Computed values

Compound & Space group & Case & Method & Remark & Result & lab value \\
\hline
CaMgNi4 & F-43m & - & r²SCAN & - & volume 14.0 Å³/atom & - \\
(11$\bar{3}$) Sr$_{2}$ThC$_{6}$ surface & P$\bar{1}$ & - & r2SCAN+rVV10 & - & work function 2.24 eV & - \\
GaSb–AlSb alloy (35% AlSb) doped with Be to 10^18.5 cm⁻³ and grown at 520 °C at anion share 0.5 & - & - & VASP (PBEsol) & in holes, at the solubility limit & log10 of the doping limit per cm³ 19.94 & - \\
K7AgSc8Cl16F16 & Fmm2 & - & r²SCAN & - & formation energy -3.13 eV/atom & - \\
F/Ge$_{1}$Si$_{1}$/Br (ε = −1%, n$_{e}$ = 1.25×10¹³ cm⁻²) & - & - & VASP (PBE, rigid bands) & - & Stark shift of the gap 54 meV & - \\
Ga$_{3}$InAs$_{4}$ with a thickness of 0.7 µm and a doping concentration of 1 × 10¹⁵ cm⁻³ & - & - & PBEsol & - & energy above the binaries 17.3 meV per atom & - \\
Ir5Ga & P63/mcm & - & r²SCAN & - & density 20.07 g/cm³; energy above competing phases 107 meV/atom; cohesive energy 6.45 eV/atom; states at Fermi level 0.61 per eV per atom & - \\
PaRh3Be & Pm-3m & - & r²SCAN & - & bulk modulus 201 GPa & - \\
Pt/Co$_{3}$/Rh$_{1}$/Cu$_{1}$/Ag$_{1}$ multilayer under −1.5% strain & - & - & PBEsol & - & strain energy of magnet and cap 2.49 J/m² & - \\
RbYZnTe$_{3}$ & R3m & - & HSE06 & - & computed band gap 1.82 eV & - \\
Na$_{2}$GeTeO$_{6}$ & R3 & - & an optimally tuned hybrid with spin-orbit coupling & - & computed band gap 6.17 eV & - \\
alpha-GeS & - & - & r2SCAN+rVV10 & - & volume 21.1 Å³/atom & volume 20.48 Å³/atom (diffraction) \\
(001) TbPdSb$_{2}$ surface & P4/nmm & - & RPBE & - & barrier to splitting adsorbed N2 in RPBE 2.72 eV; barrier to splitting gaseous N2 in RPBE 2.48 eV; energy of N2's fragments side by side in RPBE 1.71 eV; transition-state energy for splitting N2 in RPBE 2.48 eV; adsorption energy of whole N2 in RPBE -0.24 eV & - \\
Ba2PCl & Fd-3m & - & HSE06 & - & computed band gap 1.79 eV & - \\
1 µm GaAs region doped to a level of 3 × 10¹⁶ per cm³ & - & - & VASP (mBJ) & - & breakdown voltage 29.2 V; log10 of the tunnelling current at breakdown -17.8 A/cm²; electrons' ionisation threshold 2.98 eV; electrons' drift velocity at breakdown 0.509 10⁷ cm/s; field at which holes ionise 10⁴ times per cm 0.341 MV/cm & - \\
(103) Th$_{2}$N$_{2}$Te surface & I4/mmm & - & r2SCAN+rVV10 & - & surface energy 1.07 J/m2 & - \\
MoS$_{2}$–WS$_{2}$ alloy (15% WS$_{2}$) doped with P to 10^17.85 cm⁻³ and grown at 650 °C at anion share 0.62 & - & - & our DFT code (r2SCAN) & an upper limit & log10 of the compensating charge per cm³ 12 & - \\
GaSb–AlSb alloy (40% AlSb) doped with Be to 10^18.2 cm⁻³, grown at 400 °C, anion share 0.6 and a hydrogen partial pressure of 10^−3 bar, with a post-growth anneal at 350 °C & - & - & our DFT code (r2SCAN) & an upper limit & log10 of the compensating charge per cm³ 12 & - \\
2.5% compressively strained H/Si$_{6}$/methyl film with a sheet electron concentration of 12×10¹² cm⁻² & - & - & Quantum ESPRESSO (PBE, charged gate) & - & Stark shift of the gap -99 meV; gate voltage 1.74 V; capacitance-equivalent thickness 1.77 nm & - \\
NV defect (q = −1) in 3C-SiC with one Sn atom in a back position and isotopic fractions of 2% carbon-13 and 2.5% silicon-29 & - & - & VASP (HSE06) and PyCCE & - & contact coupling a of ¹³C at C1 76.3 MHz; nuclear memories per centre 0.447; Ramsey time T2* 2.50 µs & - \\
YOI & P4/nmm & - & r2SCAN+D4 & - & volume 23.9 Å³/atom & - \\
LaInI & P-3m1 & - & vdW-DF-cx & - & magnetic moment 0.00 μB/atom & - \\
LiZrGa2 & P4/mmm & (211) surface & r2SCAN+rVV10 & - & work function 3.74 eV & - \\
(001) SrIr$_{2}$Si$_{2}$ surface & I4/mmm & alt. termination & PBE & - & surface energy 1.06 J/m2 & - \\